Computed values

formula	symmetry	system	theory	remark	mean atomic volume [Å³/atom]	lab value
cubic Co (cobalt)	Fd-3m, cubic	-	WC	-	11.0	Co (Fm-3m): volume = 11.13 Å³/atom (diffraction)
WGe2	I4/mmm	-	PBE+D3(BJ)	-	15.0	-
CdZnSnO4	Pmma	-	DFT-PBE	-	13.3	-
cubic GaAg2Tb	Fm-3m, cubic	under uniaxial strain of -1.6% in the [001] direction	PET-OMat-S (machine-learned potential)	-	20.0	-
HoSb	Fm-3m	-	DFT-r2SCAN	-	29.8	volume = 28.79 Å³/atom (diffraction)
ScHO2	Cmc21	-	rev-vdW-DF2	-	10.6	-
monoclinic Hf5Sr	P2/m, monoclinic	-	DFT-r2SCAN	-	25.2	-
monoclinic Zn2HgCdS4	Cm, monoclinic	(100)-plane biaxial strain: -3%	DFT-PBEsol	-	21.2	-
HfNb3N4	Imm2	+2% biaxial strain in the (100) plane	DFT-PBEsol	-	10.9	-
trigonal Ga2BP3	P3m1, trigonal	-	MACE-MPA-0 (machine-learned potential)	-	17.7	-
hexagonal Al2SeS	P6_3mc, hexagonal	-	PBE+D3(BJ)	-	22.9	-
trigonal PbGeCO	P3m1, trigonal	-	DFT-r2SCAN	-	16.5	-
Pd6GeBi	R-3m	+1.5% biaxial strain in the (0001) plane	DFT-r2SCAN	-	16.5	-
rock-salt tin telluride	Fm-3m, cubic	-	WC	-	31.0	volume = 31.45 Å³/atom (diffraction)
hexagonal Mo3NbSe8	P-6m2, hexagonal	-	PBE+D3(BJ)	-	20.1	-
orthorhombic Zr3SiO8	Pmmm, orthorhombic	-	SevenNet-l3i5 (machine-learned potential)	-	10.5	-
monoclinic TiHfBr8	P2, monoclinic	-	PBE+D3(BJ)	-	30.8	-
Ge3N4	P31c	-	MACE-MPA-0 (machine-learned potential)	-	12.8	-
TiMoCN	Cm	-1.2% biaxial strain in the (001) plane	DFT-PBEsol	-	10.4	-
hexagonal AgK5S3	P-62m, hexagonal	(0001)-plane biaxial strain: -3%	DFT-PBEsol	-	30.2	-
fluorite-type cobalt disilicide	-	-	r²SCAN+rVV10	-	12.5	volume = 12.87 Å³/atom (diffraction)
orthorhombic Al6GaFe5Dy	Imm2, orthorhombic	-	DFT-PBE	-	14.4	-
tetragonal Ta2S5	I4/mmm, tetragonal	at p = 3 GPa	DFT-PBEsol	-	31.7	-
In2YAlN4	Cm	-	DFT-PBE	-	15.1	-
NiAs-type SnCu	P63/mmc	-	DFT-PBE	-	19.3	volume = 19.33 Å³/atom (diffraction)
rhombohedral GeCdZn4O6	R3, rhombohedral	-	WC	-	12.6	-
kesterite-type CZTSe	-	under uniaxial strain of -2.25% in the [001] direction	DFT-PBEsol	-	23.3	unstrained Cu2ZnSnSe4 (I-42m): volume = 22.93 Å³/atom (diffraction)
trigonal Bi7AsSe4	P3m1, trigonal	-	GFN1-xTB (tight binding)	doubtful: it relaxed to a cell whose proportions differ from the given one's by over 8%	27.3	-
tetragonal YNbO4 (yttrium niobate)	P-4m2, tetragonal	-	DFT-PBEsol	-	11.3	YNbO4 (C2/c): volume = 12.36 Å³/atom (diffraction)
Au2ZnHfS4	I-42m	-	PET-MAD-S 1.6 (machine-learned potential)	-	22.2	-
hexagonal La2O3 (lanthanum oxide)	P6/mmm, hexagonal	starting from the P321 structure	DFT-PBE	-	23.3	La2O3 (Ia-3): volume = 18.62 Å³/atom (diffraction)
willemite-II silicon nitride	-	(111)-plane biaxial strain: +1.5%	MACE-MPA-0 (machine-learned potential)	-	10.0	unstrained Si3N4 (P63/m): volume = 10.39 Å³/atom (150 K, diffraction)